Pt3S2Se4 (space group C2/m), sheet, 1 layer; rev-vdW-DF2; computed smallest direct gap: 1.313 eV
zinc-blende GaP (space group F-43m); DFT-PBE; computed smallest direct gap: 1.891 eV; vs measured: smallest direct gap = 2.76 eV (E0 transition)
(001)-oriented Ge2Si surface (space group C2/c, No. 15), 6.5 Å slab, dangling bonds saturated with H; HSE06@PBE; computed smallest direct gap: 1.821 eV
In3P2As (space group P3m1), (11-20) surface, 4.2 Å film; HSE06@PBE; computed smallest direct gap: 2.405 eV
AlNbAs2Br2 (space group Pm, No. 6), two-dimensional structure, 1 monolayer; WC; computed smallest direct gap: 0.746 eV
(100)-oriented ScTaO4 surface (space group I-4m2, No. 119), 3.9 Å thick layer; DFT-r2SCAN; computed smallest direct gap: 5.136 eV
(100)-oriented ordered PbS0.8Se0.2 surface (space group C2/m, No. 12), 18.5 Å thick layer; revTPSS; computed smallest direct gap: 0.672 eV
(10-10)-oriented wurtzite ZnSe surface (space group P6_3mc, No. 186), 3.5 Å thick layer; HSE06@PBE; computed smallest direct gap: 3.192 eV; vs measured: bulk ZnSe (wurtzite, P63mc): band gap = 2.83 eV
(11-20)-oriented ordered Si0.5Ge0.25Sn0.25 surface (space group P3m1, No. 156), 4.1 Å slab, dangling bonds saturated with H; DFT-PBE; computed smallest direct gap: 3.053 eV
(110)-oriented rock salt LiH surface, 8.5 Å thick layer; DFT (LDA); computed smallest direct gap: 2.866 eV
SrZn2As2 (space group P-3m1); DFT-HSE06; computed smallest direct gap: 1.096 eV
(010)-oriented BaSnS2 surface (space group P2_1/c, No. 14), 6.0 Å thick layer; HSE06@PBE; computed smallest direct gap: 2.822 eV; vs measured: bulk BaSnS2 (monoclinic, P21/c): band gap = 2.4 eV
(110)-oriented zinc blende AlSb surface, 4.4 Å thick layer; r2SCAN+D3(BJ); computed smallest direct gap: 1.894 eV; vs measured: bulk AlSb (F-43m): smallest direct gap = 2.22 eV
SnO2, thin (001)-oriented layer, ca. 8 Å thick; HSE06+D3(BJ); computed smallest direct gap: 2.123 eV
rock salt NaF; DFT-PBE; computed smallest direct gap: 6.815 eV; vs measured: band gap = 11.5 eV
(110)-oriented cubic CdF2 surface, 7.5 Å thick layer; DFT-PBE; computed smallest direct gap: 2.933 eV; vs measured: bulk CdF2 (Fm-3m): smallest direct gap = 8.4 eV
(11-20)-oriented Ga2AlN3 surface (space group P3m1, No. 156), 9.5 Å thick layer; HSE06@PBE; computed smallest direct gap: 3.212 eV; vs measured: Ga2AlN3 (alloy, P63mc): band gap = 4.09 eV (film, photoluminescence peak)
(110)-oriented zinc blende BP surface, 9.6 Å thick layer; HSE06@PBE; computed smallest direct gap: 2.328 eV; vs measured: BP (F-43m): smallest direct gap = 4.25 eV (film, photo- and electroreflectance)
Y2ScInN4 (space group I-4m2), (100) surface, 12.0 Å film; PBE0+D3(BJ); computed smallest direct gap: 2.799 eV
diamond (C), (111) facet, 10.3 Å slab, dangling bonds saturated with H; DFT-r2SCAN; computed smallest direct gap: 3.208 eV; vs measured: bulk C (Fd-3m): smallest direct gap = 7.3 eV (ultraviolet reflectance with Kramers-Kronig analysis)
Ga2AlAs3 (space group Cmc21); HSE06@PBE; computed smallest direct gap: 1.649 eV
SiGe (space group Imm2), (010) surface, 17.8 Å film, hydrogen-capped; GLLB-SC; computed smallest direct gap: 1.441 eV
(001)-oriented YNbO4 surface (space group P2/c, No. 13), 7.9 Å thick layer; RPBE; computed smallest direct gap: 3.673 eV; vs measured: bulk YNbO4 (monoclinic fergusonite, C2/c): band gap = 4.55 eV (powder, UV-vis diffuse reflectance)
GeSi2 (space group Imm2, No. 44); DFT-PBEsol; computed smallest direct gap: 0.934 eV
TaVO5 (space group P21/m), (010) surface, 5.6 Å film; vdW-DF-cx; computed smallest direct gap: 2.207 eV
(100)-oriented Ga3As2P surface (space group I-4m2, No. 119), 8.0 Å thick layer; r2SCAN+rVV10; computed smallest direct gap: 1.664 eV
(110)-oriented zircon-type CaCrO4 surface, 7.8 Å thick layer; DFT-PBE (remark: doubtful); computed smallest direct gap: 2.222 eV
wurtzite GaAs (space group P63mc); DFT-HSE06; computed smallest direct gap: 1.458 eV; vs measured: GaAs (zincblende, F-43m): band gap = 1.4 eV
(110)-oriented SrCaPBr surface (space group P4/mmm, No. 123), 9.2 Å thick layer; revPBE+D3; computed smallest direct gap: 0.670 eV
(11-20)-oriented CaZrO3 surface (space group P3m1, No. 156), 7.1 Å thick layer; HSE06@PBE; computed smallest direct gap: 4.938 eV
ordered WS1.5Te0.5 (space group Pmn2_1, No. 31), two-dimensional structure, layer count 3; optB88-vdW (remark: doubtful: the gap is so narrow that the bands may be crossed or inverted); computed smallest direct gap: 0.145 eV
(11-20)-oriented KCaCO3F surface (space group P-6m2, No. 187), 12.9 Å thick layer; vdW-DF2; computed smallest direct gap: 3.880 eV